Simulation summary

Within r²SCAN+rVV10, RbAu2Br7 (C2) is found to have a theoretical Eg of 0.95 eV. AuPS4 (P-1, triclinic) was studied in HSE, where its theoretical Eg equals 1.81 eV. GaLi3Rb2O4 (Ibam, orthorhombic) was studied in HSE, where its theoretical Eg equals 5.32 eV. Within r²SCAN+U, CsMnVO4 (F-43m) is found to have a theoretical Eg of 2.99 eV. Within r²SCAN+rVV10, vysotskite (palladium(II) sulfide) (P42/m, tetragonal) is found to have a theoretical Eg of 0.17 eV. In the lab, it shows a band gap of 1.6 eV. PbAg4BaS4 (P-3m1, trigonal) was studied in an optimally tuned hybrid with spin-orbit coupling, where its theoretical Eg equals 1.18 eV. CaBeC2O6 (C2, monoclinic) was studied in DD-r²SCANH, where its theoretical Eg equals 9.94 eV. LiSnN (P63mc) was studied in HSE, where its theoretical Eg equals 1.41 eV. Hf3Sr4O10 (I4/mmm, tetragonal) was studied in DD-r²SCANH with spin-orbit coupling, where its theoretical Eg equals 6.46 eV. rock-salt NaCl (Fm-3m, cubic) was studied in DD-r²SCANH, where its theoretical Eg equals 8.92 eV. As measured, it has a band gap of 8.8 eV (single crystal, approximate, from Wannier-Mott exciton series limit). Within r²SCAN+rVV10, nickel beryllide (Pm-3m, cubic) is found to have a theoretical Eg of 0.00 eV. UPb2CaO6 (P21/c, monoclinic) was studied in r²SCAN+rVV10, where its theoretical Eg equals 1.79 eV. Within HSE, Ga2Li4GeAs2 (I-4m2, tetragonal) is found to have a theoretical Eg of 0.65 eV. Within GGA-PBE, PtRuMn2 (Fm-3m, cubic) is found to have a theoretical Eg of 0.00 eV. RaIn2Po4 (Fddd) was studied in r²SCAN, where its theoretical Eg equals 1.11 eV. Within r²SCAN+rVV10, InAg3Cs2Se4 (P42/nnm, tetragonal) is found to have a theoretical Eg of 1.17 eV. Within HSE, Au3BiI6 (R-3, rhombohedral) is found to have a theoretical Eg of 2.83 eV. NbNaS2 (P63/mmc, hexagonal) was studied in GGA-PBE, where its theoretical Eg equals 0.61 eV. Ta2Hf3Mn2O13 (Cm, monoclinic) was studied in GGA-PBE, where its theoretical Eg equals 1.29 eV. Within HSE, LiBO2 (I-42d) is found to have a theoretical Eg of 9.21 eV. When LiBO2 (P21/c) is measured, the optical gap is 7.56 eV (vacuum-UV transmission cutoff). spinel mercury chromite was studied in PBE0, where its theoretical Eg equals 3.18 eV. AuLaSi (P-6m2, hexagonal) was studied in r²SCAN, where its theoretical Eg equals 0.00 eV. Within HSE, InTlRb2Br6 (Fm-3m, cubic) is found to have a theoretical Eg of 2.21 eV. Within HSE, TiAg3CsO4 (P-43m, cubic) is found to have a theoretical Eg of 1.60 eV. PtAgCsCl6 (F-43m, cubic) was studied in LDA, where its theoretical Eg equals 0.33 eV. Within HSEsol, Cu3K3P2 (R-3m, rhombohedral) is found to have a theoretical Eg of 2.02 eV. Within r²SCAN, cesium strontium bromide (Cmcm, orthorhombic) is found to have a theoretical Eg of 5.19 eV. Within HSE, Hf4Li2O9 (C2/m, monoclinic) is found to have a theoretical Eg of 4.44 eV. CoSr3O5 (P-43m, cubic) was studied in r²SCAN+U, where its theoretical Eg equals 1.38 eV. Li4Ba3Sn2N6 (C2/m) was studied in r²SCANh, where its theoretical Eg equals 2.65 eV. Within r²SCAN, PtRhV (Cmmm, orthorhombic) is found to have a theoretical Eg of 0.00 eV. SnIrZr (P-62c, hexagonal) was studied in HSE, where its theoretical Eg equals 0.00 eV.